Computed values

Pd1 Sn2 in I41/acd; AM05; unit-cell parameter a 6.485 Å; c 24.364 Å; vs experiment: a = 6.49, c = 24.39 Å (low-temperature, tI48)
Rb1 Se2 Tb1 in R-3m; RPBE; unit-cell parameter a 4.320 Å; c 24.428 Å; vs experiment: a = 4.22, c = 23.631 Å (153 K, diffraction)
Heusler Co2TiSn in Fm-3m; revPBE+D3; unit-cell parameter a 5.988 Å; vs experiment: a = 6.067 Å (diffraction)
F4 Mg1 Sr1 in P21; hybrid DFT (HSE06); unit-cell parameter a 7.564 Å; b 16.921 Å; c 7.820 Å; lattice angle β 104.89 °